{"formula": "In3Te4", "sg": "#166", "case": "scheme: MBD-FI, parts: layers", "xc": "HSE06 without dispersion (on r2SCAN+rVV10's structures)", "HSE06 exfoliation energy without dispersion correction [meV/Å^2]": 0.8}
{"formula": "ClO4PSn2", "sg": "#40", "xc": "r²SCAN", "volume per atom [Å³/atom]": 18, "measured": "volume = 17.37 Å³/atom (diffraction)"}
{"formula": "AlGeSe", "sg": "R-3m", "xc": "r2SCAN+D4", "mass density [g/cm³]": 4.07, "decomposition energy (negative if stable) [meV atom⁻¹]": 12}
{"formula": "GaNV3", "sg": "#63", "case": "(130) surface plane", "xc": "r²SCAN", "work function [eV]": 4.3}
{"formula": "AgInGeSe4", "sg": "I-4", "xc": "HSE06", "calculated energy gap [eV]": 1.9, "measured": "AgInGeSe4 (tetragonal): band gap = 1.58 eV"}
{"formula": "Ti4N3", "sg": "Pm-3m", "xc": "r²SCAN", "maximum local moment m_max [μB]": 0.24, "magnetic polarization J [T]": 0.19, "spin polarization ratio at the Fermi energy (absolute value) [%]": 19, "FM stabilisation energy against the most favourable competing order [meV per magnetic atom]": 6}
{"formula": "Ba3Fe2O6", "sg": "I4/mmm", "xc": "HSE06", "calculated minimum direct band gap [eV]": 3.17, "calculated band gap including spin-orbit coupling [eV]": 2.98}
{"formula": "Ta5W4", "sg": "I4/mmm", "xc": "r2SCAN+rVV10", "magnetization M [μB per atom]": 0.0}
{"formula": "LaNiSb2", "sg": "#129", "case": "(100) surface plane, no spin", "xc": "r2SCAN+rVV10", "work function [eV]": 3.8}
{"formula": "Hg2S3Zn", "sg": "#36", "case": "(100) surface plane", "xc": "RPBE", "E_ads(H) from RPBE [eV]": 0.87}
{"formula": "B2 YZn", "sg": "Pm-3m", "xc": "PBEsol", "formation energy [eV atom⁻¹]": -0.4, "measured": "formation enthalpy = -89.7 kJ/mol, or -0.465 eV per atom (give or take 0.023, extrapolated from higher temperatures, at 298 K, from the vapour pressure of zinc)"}
{"formula": "ZnBe3O4", "sg": "I-42m", "xc": "r2SCAN+U, scaled to measurement", "Eem(Mn²⁺) from r²SCAN+U [eV]": 2.27}
{"formula": "Pd2Te3", "sg": "#166", "xc": "r2SCAN+rVV10", "mass density [g/cm³]": 8.37, "decomposition energy (negative if stable) [meV atom⁻¹]": 20, "cohesive energy per atom [eV atom⁻¹]": 3.59, "density of states at the Fermi level [per eV per atom]": 0.36}
{"formula": "Ba3O6W", "sg": "#225", "xc": "HSE06", "min[E_CB2(k) − E_CB1(k)] for k near the CBM (HSE06, up to 5 eV) [eV]": 1.15}
{"formula": "Hf2MgO5", "sg": "#63", "xc": "a search for surface states (r2SCAN)", "calculated in-gap extent of unoccupied surface states below the bulk CBM [eV]": 0.17, "calculated energy by which filled surface states extend into the bandgap [eV]": 0.28, "calculated total extent of surface states into the band gap [eV]": 0.46}
{"formula": "Pd2SrZn3", "sg": "#63", "xc": "r²SCAN", "mass density [g/cm³]": 7.23, "decomposition energy (negative if stable) [meV atom⁻¹]": 23, "cohesive energy per atom [eV atom⁻¹]": 2.94, "density of states at the Fermi level [per eV per atom]": 0.37}